Simulation summary

Q: What does r²SCAN give for monoclinic Pb3Ti2SnO9 in Cm (applied [001]–[010] shear of +4.5%)?
A: The avg. NN distance rNN is 2.020 angstrom, the minimum first-shell distance around Pb is 2.417 angstrom and the d_max from Pb to its first coordination shell is 3.008 angstrom.

Q: What does PET-OMat-S (machine-learned potential) give for D022 TaPd3 in I4/mmm?
A: The ΔHf is -0.48 eV/atom.
Experimentally, it has a formation enthalpy of -144.4 kJ/mol, or -0.3742 eV/atom (direct synthesis calorimetry at 1473 K).

Q: What does GGA-PBEsol give for rhombohedral PbMgSe2 in R-3m (at a pressure of 1 GPa)?
A: The electron effective mass m* is 0.24 m_e.

Q: What does GGA-PBEsol give for a freestanding sheet of MgC12 (remark: doubtful)?
A: The vacuum work function is 4.00 eV.

Q: What does MACE-MPA-0 (machine-learned potential) give for trigonal Tl4TiSnF12 in P-3m1 (remark: without LO-TO splitting)?
A: The highest phonon wavenumber at q = 0 (without LO–TO splitting) is 554 cm⁻¹.

Task: estimate the r2SCAN+rVV10 result for monoclinic ordered SnS1.75Se0.25 in Pm (ε_[100] = +3%, uniaxial).
Answer: theoretical Eg^dir 1.242 eV

Task: estimate the PET-OMat-S (machine-learned potential) result for trigonal CdCo2O3 in P3m1 (remark: not the ground state).
Answer: frequency of the lowest Γ-point optical mode (negative values denote imaginary frequencies) 45.40 cm⁻¹

Task: estimate the DFT-LDA result for tetragonal NbCo2Al in P4/mmm (remark: without LO-TO splitting).
Answer: highest phonon wavenumber at q = 0 (without LO–TO splitting) 356 cm⁻¹

Q: What does DFT-LDA give for cubic SrF2?
A: The volume per atom is 15.1 Å^3/atom.
As measured, SrF2 (Fm-3m) has a volume of 16.26 Å³/atom (diffraction).

Task: estimate the GGA-PBEsol result for ZrWTi2N4 in P-3m1 (+6.75% shear strain between [1-100] and [11-20]).
Answer: avg. NN distance rNN 2.142 angstrom, minimum first-shell distance around W 2.184 angstrom and d_max from W to its first coordination shell 2.200 angstrom

Q: What does r2SCAN+rVV10 give for orthorhombic AuO2 in Fmmm (+3% biaxial strain parallel to (001), zero out-of-plane strain)?
A: The density of electronic states g(E) within roughly 0.2 eV on either side of the Fermi level is 0.800 states/eV per atom, the average Fermi velocity is 2.447 10⁵ m/s, the ΔE vs. the undeformed cell is 17.48 meV per atom and the average in-plane stress (tensile positive) is 5.997 GPa.

Task: estimate the r²SCAN result for rhombohedral Ga4Cl7 in R-3m (at a pressure of 4 GPa).
Answer: directionally averaged hole effective mass (harmonic mean) 2.062 m_e

Q: What does PET-OMat-S (machine-learned potential) give for orthorhombic PtCo2Ge6 in Immm?
A: The volume per atom is 16.2 Å^3/atom.

Task: estimate the rVV10 result for orthorhombic SnSe in Cmcm (ε_[100] = -1.5%, uniaxial).
Answer: lattice constant a 4.259 angstrom, b-axis lattice constant 12.01 angstrom, lattice parameter c 4.386 angstrom, density ρ 5.854 g cm⁻³, avg. NN distance rNN 2.771 angstrom and minimum first-shell distance around Se 2.771 angstrom
Experimentally, unstrained SnSe (orthorhombic distorted rock salt, Pnma) has a density of 6.18 g/cm³ (300 K).

Q: What does r²SCAN give for orthorhombic ordered Ba0.5Sr0.5TiO3 in Amm2 (at a pressure of 6 GPa)?
A: The theoretical Eg^dir is 2.502 eV.
In the lab, Ba0.5Sr0.5TiO3 (alloy, Pm-3m) shows a smallest direct gap of 3.96 eV (film, optical transmittance).

Task: estimate the non-SCC DFTB (tight binding) result for monoclinic SiO2 in C2.
Answer: volume per atom 16.2 Å^3/atom
Experimentally, SiO2 (P3221) has a volume of 12.58 Å³/atom (298 K, diffraction).

Task: estimate the HSE06@PBE result for orthorhombic ordered Sn0.25Ge0.25Si0.5O2 in Cmmm (at a pressure of 15 GPa).
Answer: theoretical band gap 5.24 eV

Task: estimate the GGA-PBEsol result for orthorhombic Ga3As2Sb in Imm2.
Answer: frequency of the lowest Γ-point optical mode (negative values denote imaginary frequencies) 59.14 cm⁻¹

Q: What does rev-vdW-DF2 give for tetragonal Sr2ZrSnO6 in P4mm (remark: doubtful: it includes the strain energy of another functional's geometry)?
A: The ΔHf is -2.96 eV/atom.

Q: What does AM05 give for AlSc3O6 in R3 (remark: doubtful)?
A: The electron effective mass m* is 2.54 m_e.

Q: What does PBE0@PBE give for orthorhombic HfSnO4 in Cmmm (+1.6% biaxial strain parallel to (100), zero out-of-plane strain)?
A: The theoretical band gap is 4.39 eV.

Q: What does PET-OMat-S (machine-learned potential) give for cubic SrSi2 in P4_332?
A: The K0 is 58 GPa.
As measured, SrSi2 (P4332) has a bulk modulus of 50.3 GPa (SrSi2 type).

Task: estimate the GGA-PBEsol result for tetragonal ScBi2S4I in P4/mmm.
Answer: ΔHf -0.70 eV/atom

Task: estimate the GGA-PBE result for ZrSn2GeSi2N8 in Pm (-4.5% uniaxial strain along [001]).
Answer: volume per atom 13.8 Å^3/atom